{"compound": "Rb₂NbSeI₂Br₃", "space_group": "Fmm2", "method": "DFT (PBEsol)", "remark": "doubtful", "ε∞ (isotropic average)": 5.300, "orientationally averaged refractive index in the long-wavelength limit": 2.302}
{"compound": "VRh", "space_group": "P2/m", "method": "optB88-vdW", "remark": "doubtful: it includes the strain energy of another functional's geometry", "enthalpy of formation [eV/atom]": -0.4}
{"compound": "Sr2MgZn", "space_group": "P4/mmm", "system": "+1.12% shear strain between [100] and [001]", "method": "MN15-L", "N(E) within ~0.2 eV of EF [states/eV per atom]": 0.862, "mean carrier speed at the Fermi energy [10⁵ m/s]": 3.952}
{"compound": "Ga₅NP₄", "space_group": "Imm2", "method": "GFN1-xTB (tight binding)", "VRH shear modulus G [GPa]": 39.86, "polycrystalline Young's modulus (Hill) [GPa]": 100.7, "Poisson's ratio from the Hill-averaged bulk and shear moduli": 0.263, "HV (empirical estimate) [GPa]": 6.019, "polycrystalline P-wave velocity [km s⁻¹]": 5.603, "speed of sound (shear waves, polycrystal) [km s⁻¹]": 3.179}
{"compound": "HfNiBi", "space_group": "F4̄3m", "method": "DFT (r2SCAN)", "lattice parameter along the a axis [angstrom]": 6.214, "mass density [g/cm³]": 12.35, "average nearest-neighbor distance [angstrom]": 2.691, "distance from nickel to the closest atom in its first coordination shell [angstrom]": 2.691, "longest Ni bond length in the first coordination shell [angstrom]": 2.691}
{"compound": "trigonal Se", "space_group": "P3121", "system": "+1% uniaxial strain along [0001]", "method": "r2SCANh", "computed Eg (direct) [eV]": 1.621, "experiment": "unstrained Se (P3221): smallest direct gap = 1.95 eV (at an unstated temperature)"}
{"compound": "Lu₃RhNi₂", "space_group": "P4/mmm", "method": "DFT (r2SCAN)", "mass density [g/cm³]": 11.52, "average nearest-neighbor distance [angstrom]": 2.847, "lattice parameter along the a axis [angstrom]": 3.285, "c-axis length [angstrom]": 9.949, "mean first-shell distance ⟨R⟩ for the Lu site [angstrom]": 3.004}
{"compound": "IrCuGa₄", "space_group": "I422", "method": "PET-OMat-S (machine-learned potential)", "VRH shear modulus G [GPa]": 25.64, "polycrystalline Young's modulus (Hill) [GPa]": 71.41, "C11 [GPa]": 139.4, "C12 [GPa]": 109.7, "C13 [GPa]": 79.11, "C33 [GPa]": 182.1}